Benchmark for C5H7ON3S·3H2O (P-1)

Volume
- calculated, r2SCAN+rVV10: 8.8 Å³/atom
- lab: 9.61 Å³/atom (293 K, diffraction)